Calculated properties

According to DFT-HSE06, the (11-20) surface of Al2NP (R3m) (5.2 Å film) has a calculated band gap of 1.64 eV. At the DFT-r2SCAN level, a (110) film of LiZnP (lithium zinc phosphide) (ca. 14 Å thick, outermost lithium exchanged for indium) shows a calculated band gap of 1.01 eV. At the DFT-PBEsol level, Co2AgCu(010) (No. 8) (slab thickness = 6.5 Å) shows a calculated band gap of 0.00 eV. Measurements on bulk Al2Cu (Al2Cu type, I4/mcm) find a band gap of 0 eV (a metal, no gap). According to WC, theta-Al2Cu(101) (No. 140) (slab thickness = 5.7 Å) has a calculated band gap of 0.00 eV. At the DFT (LDA) level, PtNiAl2(100) (No. 139) (slab thickness = 8.3 Å) shows a calculated band gap of 0.00 eV. According to DFT-PBEsol, a sheet of C4AsP3Te2 has a calculated band gap of 0.00 eV. When bulk GeS (Pnma) is measured, the band gap is 1.59 eV (single crystal, room-temperature absorption). According to RPBE, the (11-20) surface of GeS (germanium(II) sulfide) (No. 160) (slab thickness = 11.3 Å) (remark: doubtful: the cells may differ in a second way, such as a distortion that only some of them made, so their differences needn't come from the stated change) has a calculated band gap of 0.81 eV. At the HSE06@PBE level, K2MgCl4(100) (No. 139) (slab thickness = 9.8 Å) shows a calculated band gap of 5.88 eV. At the DFT-PBE level, a (100) film of Ga4AlP5 (about 9 Å thick ({310} on the underlying cubic axes), with In for the outermost Ga) shows a calculated band gap of 1.26 eV. At the HSEsol level, CaMgS2(10-10) (No. 166) (slab thickness = 6.7 Å) shows a calculated band gap of 2.69 eV. At the PBE0@PBE level, a sheet of In4TeSe2S (No. 6) (1 monolayer) shows a calculated band gap of 2.82 eV. According to HSE06@PBE, Al3As2Bi (No. 119) has a calculated band gap of 1.27 eV. In the lab, HfSe2 (P-3m1) shows a band gap of 1.13 eV. According to DFT (LDA), CdI2-type hafnium(IV) selenide has a calculated band gap of 0.16 eV. As measured, Ni2Si (Pnma) has a band gap of 0 eV (metallic, no gap). At the DFT-r2SCAN level, orthorhombic dinickel silicide shows a calculated band gap of 0.00 eV. At the HSE06@PBE level, a (001) film of CaCl2 (calcium dichloride) (with a thickness of about 10 Å) shows a calculated band gap of 6.38 eV. At the PBE0@PBE level, HfSnO4(010) (No. 11) (slab thickness = 6.9 Å) shows a calculated band gap of 5.27 eV. Experimentally, LaVO4 (monoclinic monazite, P21/c) has a band gap of 3.5 eV (powder). According to DFT-HSE06, zircon-type lanthanum orthovanadate has a calculated band gap of 4.51 eV. At the DFT-r2SCAN level, SnGeSTe(11-20) (No. 160) (slab thickness = 4.2 Å) shows a calculated band gap of 1.25 eV. As measured, CuCl (F-43m) has a band gap of 3.4 eV (direct). At the HSEsol level, nantokite (copper monochloride) (remark: doubtful: the cells may differ in a second way, such as a distortion that only some of them made, so their differences needn't come from the stated change) shows a calculated band gap of 2.22 eV. According to DFT-HSE06, a sheet of Sc2Te3 (scandium sesquitelluride) (No. 166) (thickness of 3 layers) has a calculated band gap of 0.93 eV. According to DFT-r2SCAN, TaMo2SnSe8 (P-6m2) has a calculated band gap of 0.00 eV. Measurements on CdGa2O4 (Fd-3m) find a band gap of 3.5 eV (powder, diffuse reflectance). According to PBE0@PBE, spinel CdGa2O4 (Fd-3m) has a calculated band gap of 4.00 eV. At the revPBE level, a (111) film of Mg3Lu (with a thickness of about 10 Å) shows a calculated band gap of 0.00 eV. According to DFT-PBE, K2ClBr (No. 166) has a calculated band gap of 4.70 eV.